Computed values

According to PBE, monoclinic V4Li2O11 (C2/m) (remark: doubtful) has a hole conductivity effective mass (directional harmonic mean) of 6.401 m0. At the PBE level, Cs2Zn2Cl3Br3 (P-6m2) (+2.4% biaxial strain in the (10-10) plane, other dimensions held) (remark: doubtful) shows a hole conductivity effective mass (directional harmonic mean) of 1.178 m0. According to LDA, orthorhombic Sn4Au (Ccce) has a formation energy of -0.12 eV atom⁻¹. In the lab, Sn4Au (Aea2) shows a formation enthalpy of -39.5 kJ/mol, or -0.0819 eV per atom (by solution calorimetry). At the PBEsol level, hexagonal Zn2Co3O8 (P63mc) (-0.5% biaxial strain parallel to (0001)) shows a magnetic moment per atom of 0.23 μ_B/atom.